{"formula": "orthorhombic Ba2In2O5", "case": "under uniaxial strain of -1.2% in the [100] direction", "xc": "DFT (PBEsol)", "cell volume per atom [A^3/atom]": 16.7, "experimental value": "unstrained Ba2In2O5 (Ima2): volume 16.97 Å³/atom (diffraction)"}
{"formula": "Al2BP2As", "sg": "I-4m2, #119", "case": "-0.8% equibiaxial strain in (001)", "xc": "PET-OMat-S (machine-learned potential)", "strain energy Es [meV atom⁻¹]": 1.130, "average in-plane stress (σxx + σyy)/2 (tensile > 0) [GPa]": -1.250}